Computed values

1. Ni4Si3Ge (space group Pm): GGA-PBEsol density of electronic states g(E) within roughly 0.2 eV on either side of the Fermi level 0.299 states/eV per atom
2. Cu3Au-type PdAu3, ε_[001] = -3%, uniaxial: EAM (force field) (remark: without LO-TO splitting) top zone-centre optical mode 150 cm-1
3. monoclinic HfO2, ε_biax = +3% in the (001) plane: PET-OMat-S (machine-learned potential) elastic strain energy 24.73 meV atom⁻¹, average of the two in-plane principal stresses (tension taken as positive) 10.93 GPa
4. MgCuAl4O8 (space group No. 216), +2% axial strain along [001] at fixed cross-section: GGA-PBEsol (remark: doubtful) density of electronic states g(E) within roughly 0.4 eV on either side of the Fermi level 0.239 states/eV per atom, spin polarization P close to the Fermi level -76.70 %
5. LaAlO3 (space group No. 140): rSCAN computed minimum direct energy gap 4.040 eV [experiment: LaAlO3 (R-3c): band gap 5.6 eV (single crystal, optical measurement)]
6. B1 InN, ε_biax = -1.5% in the (001) plane: RPBE density of electronic states g(E) within roughly 0.2 eV on either side of the Fermi level 0.014 states/eV per atom, elastic strain energy 4.909 meV atom⁻¹, average of the two in-plane principal stresses (tension taken as positive) -3.979 GPa
7. monoclinic BaBiO3 (space group C2/m), +3% biaxial strain in the (100) plane: r²SCAN+D4 (remark: doubtful: the gap is so narrow that the bands may be crossed or inverted) computed minimum direct energy gap 0.906 eV
8. Li2Pt4BiAsO8 (space group P4mm): PW91 direction-averaged hole mass mh (harmonic mean) 0.588 m_e